First-principles data

[PET-OMat-S (machine-learned potential)] daubréelite (iron chromium sulfide), -0.5% equibiaxial strain in (001) (remark: not the ground state): cell volume per atom = 17.6 Å^3/atom; vs measured: unstrained FeCr2S4 (Fd-3m): volume = 17.85 Å³/atom (diffraction)